DFT results

Task: estimate the PET-MAD-S 1.6 (machine-learned potential) result for In2GaP3 (space group I-4m2) (-3% biaxial strain in the (110) plane).
Answer: mean atomic volume 23.1 Å³ per atom

Task: estimate the MACE-MPA-0 (machine-learned potential) result for Y3InN4 (space group Pmmm).
Answer: mean atomic volume 14.4 Å³ per atom

Q: What does r2SCAN+D4 give for NaBr2F (space group P4/mmm)?
A: The mean atomic volume is 23.3 Å³ per atom.

Task: estimate the DFT (LDA) result for PbCdO2 (space group P4mm).
Answer: mean atomic volume 16.7 Å³ per atom

Measurements on unstrained SiO2 (P6222) find a volume of 13.23 Å³/atom (diffraction).
Q: What does non-SCC DFTB (tight binding) give for high quartz (SiO2) (-3% isotropic strain within the (11-20) plane)?
A: The mean atomic volume is 12.7 Å³ per atom.

In the lab, LiCl (Fm-3m) shows a volume of 17.00 Å³/atom (diffraction).
Task: estimate the DFT-PBE result for rocksalt LiCl.
Answer: mean atomic volume 17.0 Å³ per atom

Q: What does DFT-PBEsol give for LiNbS3 (space group Cc) (at 16 GPa)?
A: The mean atomic volume is 15.4 Å³ per atom.

Measurements on unstrained GeO2 (P42/mnm) find a volume of 9.23 Å³/atom (diffraction).
Task: estimate the DFT-PBEsol result for ideal beta-cristobalite GeO2 (-1% isotropic strain within the (110) plane).
Answer: mean atomic volume 21.3 Å³ per atom

Experimentally, Rb2MnTe2 (Ibam) at ambient pressure has a volume of 39.08 Å³/atom (diffraction).
Task: estimate the DFT-PBEsol result for Rb2MnTe2 (space group Ibam) (at 2 GPa).
Answer: mean atomic volume 35.1 Å³ per atom

Task: estimate the DFT-PBEsol result for Ti3TaSi4 (space group Pmmm) (at 4.5 GPa).
Answer: mean atomic volume 14.1 Å³ per atom

Task: estimate the DFT (r2SCAN) result for wurtzite GaSb (space group P63mc).
Answer: mean atomic volume 28.8 Å³ per atom

Q: What does rigid-ion Morse (force field) give for SnSi3O8 (space group C2) (uniaxial strain ε = +0.5% along [001])?
A: The mean atomic volume is 14.9 Å³ per atom.